formula & symmetry & case & method & remark & result & lab value \\
\hline
4H-silicon carbide & - & (0001) plane strained biaxially by +1% & non-SCC DFTB (tight binding) & - & cell volume per atom 10.7 Å³ per atom & unstrained SiC (R3m): volume 10.33 Å³/atom (diffraction) \\
vanadium oxyphosphate & No. 12 & - & HSE03 & - & theoretical VBM–CBM gap 3.04 eV & - \\
rock-salt cesium chloride & No. 225 & uniaxial strain ∥ [110]: -2% & revPBE+D3 & - & cell volume per atom 45.5 Å³ per atom & unstrained CsCl (Fm-3m): volume 43.24 Å³/atom (diffraction) \\
InAlPSb & No. 160 & uniaxial strain ∥ [11-20]: +2% & r²SCAN & - & E$_{strained}$ − E$_{unstrained}$ 2.739 meV per atom; uniaxial normal stress (compression negative) 1.713 GPa & - \\
ordered NaMg$_{0.5}$Zn$_{0.5}$ & No. 194 & - & LDA & - & formation energy per atom 0.10 eV atom⁻¹ & - \\
Ru$_3$Pt & No. 44 & - & PW91 & - & theoretical VBM–CBM gap 0.00 eV & - \\
MgInAlO$_4$ & No. 160 & - & MACE-MPA-0 (machine-learned potential) & - & Voigt–Reuss–Hill shear modulus 66.61 GPa; Hill Young's modulus E$_H$ 174.6 GPa; C$_{11}$ 236.1 GPa; C$_{12}$ 119.4 GPa; C$_{13}$ 104.1 GPa; C$_{33}$ 257.4 GPa & - \\
Sc$_2$Cd$_3$SnO$_8$ & No. 8 & - & revTPSS & - & hole effective mass (harmonic mean over directions) 3.415 m₀ & - \\
SrMg & No. 221 & pressurized to 1 GPa & LDA & without LO-TO splitting & maximum zone-center phonon frequency (no LO-TO splitting) 187 cm-1 & - \\
W2MoO9 & Cmmm & +1.5% biaxial strain in the (001) plane & PBE & doubtful: the gap is so narrow that the bands may be inverted & hole effective mass (harmonic mean over directions) 1.928 m₀ & - \\
SnSi7 & Amm2 & -1% biaxial strain in the (001) plane & CHGNet 0.3.0 (machine-learned potential) & - & lowest optical-branch frequency at the BZ center (negative for an imaginary mode) 49.18 cm-1 & - \\
RbFe2Se3 & Cmcm & on the lattice of CsFe2Se3 & PBE & doubtful & average nearest-neighbor distance ⟨d$_{NN}$⟩ 2.597 Å; ⟨d⟩ from the Rb site to its 10 NNs 3.856 Å & - \\
Ge$_3$Hf$_3$N$_8$ & No. 174 & - & LDA & - & average electron effective mass 0.34 m₀ & - \\
KGd$_2$CuS$_4$ & No. 63 & - & PBE+U & - & largest single-site spin moment (m$_{max}$) 6.860 μB & - \\
B6PSb5 & P3m1 & - & LDA & - & incompressibility 117 GPa & - \\
ordered Hf$_{0.75}$Zr$_{0.25}$O$_2$ & No. 15 & - & SevenNet-l3i5 (machine-learned potential) & - & Voigt–Reuss–Hill shear modulus 41.31 GPa; Hill Young's modulus E$_H$ 114.5 GPa; Γ-point frequency of the computational cell's topmost phonon branch 703.5 cm-1; energy per atom referenced to the Amm2 atomic arrangement -0.717 meV per atom; ν$_{VRH}$ 0.386; longitudinal sound speed in the polycrystalline material 4.917 km s⁻¹ & - \\